Calculations on HfZr3S8 in R-3m with MACE-MPA-0 (machine-learned potential) yield a mean atomic volume of 18 Å³/atom.
With r²SCAN, we obtain for trigonal Si2GeSn in No. 156 (remark: doubtful: it includes the strain energy of another functional's geometry) an enthalpy of formation of 0.1 eV atom⁻¹.
Calculations on hexagonal gallium arsenide in No. 194 (pressurized to 12 GPa) with LDA (VWN)+SOC yield a calculated VBM–CBM gap of 0.0 eV. When GaAs (zincblende, F-43m) at ambient pressure is measured, the band gap is 1.42 eV (300 K, spectroscopic ellipsometry).
With PBE+D3(BJ), we obtain for trigonal Nb2Se3Te in No. 164 (P-3m1-ordered, unlike-pair fraction 5%) a mass density of 7.033 g/cm^3, an average distance from each atom to its closest neighbor of 2.623 Å, an a of 3.471 Å and a c of 24.90 Å.
With GGA-PBEsol, we obtain for cubic intermetallic PdAu2Sn in No. 225 a mean density of states in a window of roughly ±0.2 eV centred on EF of 0.457 states/eV per atom and a mean Fermi velocity ⟨vF⟩ of 7.695 10⁵ m/s.
Calculations on cubic titanium orthosilicate in No. 216 (pressurized to 5 GPa) with GGA-PBE yield a calculated minimum direct energy gap of 4.465 eV.
Calculations on trigonal vanadium cobalt nickel silicide V3Co2NiSi3 in No. 156 (uniaxial [1-100] strain of +1.6%) with GGA-PBE yield a total magnetic moment per atom of 0.1 μ_B/atom.
Calculations on SbSBr in Pnma (on the lattice of SbSI) with r²SCAN+D3(BJ) yield an average distance from each atom to its closest neighbor of 2.626 Å and an average Br-site bond length (2 nearest neighbors) of 2.933 Å.
Calculations on Sr3Mg3N4 in P2/m (on the lattice of Ca3Mg3N4) with GGA-PBE yield a Hill shear modulus of 29.75 GPa, an E_VRH of 82.01 GPa, a Poisson's ratio (Hill) of 0.378, a polycrystalline longitudinal sound velocity of 6.141 km/s, a vt (polycrystal) of 2.719 km/s and a θD from the mean sound velocity of 361.3 K.
Calculations on tetragonal intermetallic CoAgAl in No. 107 with MACE-MPA-0 (machine-learned potential) yield a C44 of 67.45 GPa, a Poisson's ratio (Hill) of 0.312, a polycrystalline longitudinal sound velocity of 4.949 km/s, a vt (polycrystal) of 2.588 km/s and a θD from the mean sound velocity of 357.2 K.
Calculations on D019 Ti3In in No. 194 with GGA-PBEsol yield a mass density of 6.158 g/cm^3, an average distance from each atom to its closest neighbor of 2.891 Å, an a of 5.832 Å, a c of 4.731 Å and an average In-site bond length (12 nearest neighbors) of 2.915 Å. In the lab, Ti3In (P63/mmc) shows a = 5.92 Å (D0_19 (Ni3Sn type), 298 K, X-ray diffraction).
With PET-OMat-S (machine-learned potential), we obtain for tetragonal B4NPAs2 in No. 111 a bulk modulus K of 164 GPa.
With GGA-PBE, we obtain for thortveitite-type zinc pyrophosphate a calculated minimum direct energy gap of 4.081 eV.
With PBE+D3(BJ), we obtain for orthorhombic InAlPAs in No. 25 a mean atomic volume of 24 Å³/atom.
With rSCAN, we obtain for rhombohedral GaBP2 in No. 160 (uniaxial [0001] strain of +1%) a mean atomic volume of 16 Å³/atom.
With r²SCAN+rVV10, we obtain for B2NP in P-3m1 an enthalpy of formation of 1.2 eV atom⁻¹.
With GGA-PBE, we obtain for orthorhombic intermetallic Pd3AuCu4 in No. 25 (uniaxial [001] strain of -2%) (remark: doubtful: the k-mesh, or the interpolation on it, may be too coarse) a mean density of states in a window of roughly ±0.2 eV centred on EF of 0.418 states/eV per atom.
Calculations on Heusler TiFe2Sn in No. 225 with GGA-PBEsol (remark: without LO-TO splitting) yield a highest-frequency Γ mode without LO–TO splitting of 272 cm^-1.
Calculations on hexagonal PbSi4C7 in No. 174 with GFN1-xTB (tight binding) yield a mean atomic volume of 15 Å³/atom.
With PBE+U, we obtain for TlFe5O8 in C2/m an a of 10.69 Å, a b lattice parameter of 6.093 Å, a c of 6.249 Å and a β (conventional cell) of 123.5 °.
With GGA-PBE, we obtain for monoclinic TaNb3As2P2 in No. 8 (uniaxial [010] strain of -1.6%) (remark: without LO-TO splitting) a highest-frequency Γ mode without LO–TO splitting of 382 cm^-1.
With GGA-PBEsol, we obtain for rhombohedral silver tantalate in No. 167 (uniaxial [1-100] strain of +3%) a calculated VBM–CBM gap of 1.7 eV.
With GGA-PBEsol, we obtain for tetragonal tantalum niobium sulfide TaNbS5 in No. 107 a mean density of states in a window of roughly ±0.2 eV centred on EF of 0.437 states/eV per atom.
With TPSS, we obtain for hexagonal tantalum niobium sulfide TaNbS4 in No. 187 ((0001) biaxial strain, ε = +0.8%) a mean density of states in a window of roughly ±0.2 eV centred on EF of 0.856 states/eV per atom.